Computed values

We ran r2SCAN meta-GGA on ScRe2 in No. 194 and found that its average volume per atom is 17 Å3/atom. Measurements on ScRe2 (P63/mmc) find a volume of 17.23 Å³/atom (diffraction).

When CrFe5Al4 in P4/mmm is calculated with DFT (PBEsol), the average volume per atom is 11 Å3/atom.